Calculated properties

ZnSnO₂ (P4mm), on the lattice of CdSnO2 by PBEsol+D3 -> calculated direct band gap 1.646 eV
InLi7O4 (C2/m) by MACE-MPA-0 (machine-learned potential) (remark: without LO-TO splitting) -> highest optical phonon frequency at Γ 808 cm-1
wurtzite GaSb by AM05 -> G_Hill 31.14 GPa, Young's modulus (Voigt–Reuss–Hill average) 77.25 GPa, C11 95.27 GPa, C12 31.72 GPa, C13 20.53 GPa, C33 110.3 GPa [experimental value: GaSb (phase not stated): shear modulus = 34.2 GPa (isotropic average); GaSb (zincblende, F-43m): Young's modulus = 88 GPa (isotropic polycrystal average)]
BaAl₂B₂O₇ (R32) by r2SCAN -> length of lattice vector a 5.027 Å, c 24.47 Å, mass density 3.022 g/cm^3, average nearest-neighbor distance 1.564 Å [experimental value: a = 5.001, c = 24.387 Å (single crystal)]
ordered Cd₀.₅Hg₀.₅Se (P3m1), +2.4% uniaxial strain along [1-100] by optB88-vdW -> softest optical mode frequency at q = 0 (negative if unstable) 26.43 cm-1
YTaS₄ (P4̄m2) by PBEsol -> enthalpy of formation -1.2 eV per atom
TaSbSe5 (Cmcm) by MACE-MPA-0 (machine-learned potential) -> softest optical mode frequency at q = 0 (negative if unstable) -66.15 cm-1
thortveitite-type In₂Ge₂O₇ (C2/m), +1.2% uniaxial strain along [001] by PBEsol -> length of lattice vector a 6.634 Å, b-axis lattice constant 8.825 Å, c 5.020 Å, mass density 5.628 g/cm^3, average nearest-neighbor distance 1.825 Å, smallest first-neighbour distance of indium 2.122 Å [experimental value: In2Ge2O7 (C2/m): a = 6.647, b = 8.773, c = 4.918 Å (300 K, X-ray diffraction, on the paper's own axes)]
WSeTe, freestanding sheet, +4.8% biaxial strain in its plane by rev-vdW-DF2 (remark: doubtful) -> ionization potential (IP) 5.4 eV
CdSe (Fm3̄m) by PBEsol+SOC -> cell volume per atom 22 A^3/atom [experimental value: CdSe (P63mc): volume = 28.05 Å³/atom (diffraction)]
ordered MgSe₀.₇₅Te₀.₂₅ (P3m1), -0.8% uniaxial strain along [1-100] by PBEsol (remark: without LO-TO splitting) -> highest optical phonon frequency at Γ 317 cm-1
ordered In₀.₄Ga₀.₄Al₀.₂P (Cm), +2% biaxial strain in the (010) plane by PET-OMat-S (machine-learned potential) -> energy relative to the unstrained structure 8.394 meV atom⁻¹, mean biaxial stress (tension positive) 2.853 GPa
Co (Fm-3m) by vdW-DF-cx -> bulk elastic modulus 236 GPa [experimental value: bulk modulus = 182 GPa (300 K)]
cubic perovskite SrNbO₃, -1% uniaxial strain along [110] by r2SCAN -> cell volume per atom 13 A^3/atom [experimental value: unstrained SrNbO3 (Pnma): volume = 13.07 Å³/atom (diffraction)]
GeO₂ (I4₁/amd) by SCAN -> cell volume per atom 10 A^3/atom [experimental value: GeO2 (P42/mnm): volume = 9.21 Å³/atom (diffraction)]
HgZn₂SeTe₂ (P3m1), +4.5% biaxial strain in the (10-10) plane, other dimensions held by PET-OMAD-S (machine-learned potential) -> softest optical mode frequency at q = 0 (negative if unstable) 28.90 cm-1
Li₂NbOsO₆ (R3̄) by PBEsol (remark: doubtful) -> maximum spin magnetic moment on a single atom 1.203 μB
TlGaSSe, freestanding sheet by PBEsol -> calculated band gap 0.5 eV
CaMgCl₄ (C2/m), +1% uniaxial strain along [010] by PET-OMAD-S+D3(BJ) (machine-learned potential) (remark: without LO-TO splitting) -> highest optical phonon frequency at Γ 322 cm-1
Nb₄CdAlC₂ (P6̄m2) by PBE -> mass density 7.236 g/cm^3, average nearest-neighbor distance 2.377 Å, length of lattice vector a 3.155 Å, c 14.25 Å, ⟨d⟩ from the Nb site to its 3 NNs 2.179 Å
CsRbFCl (P4mm) by PBE+D3(BJ) -> effective mass of electrons 0.47 m_e
CdSnO₃ (R32) by PBE (remark: doubtful) -> directionally averaged hole effective mass (harmonic mean) 1.686 m_e
ordered CrHf₀.₅Ti₀.₅N₂ (P2/m), +2.4% shear strain between [100] and [010] by PBEsol (remark: doubtful) -> near-Fermi-level density of states (DOS, window half-width ≈ 0.2 eV) 0.253 states/eV per atom, spin polarization ratio near the Fermi energy -62.40 %, maximum spin magnetic moment on a single atom 2.520 μB
B2 LaZn by PBE -> near-Fermi-level density of states (DOS, window half-width ≈ 0.2 eV) 1.068 states/eV per atom, ⟨v_F⟩ 3.963 10⁵ m/s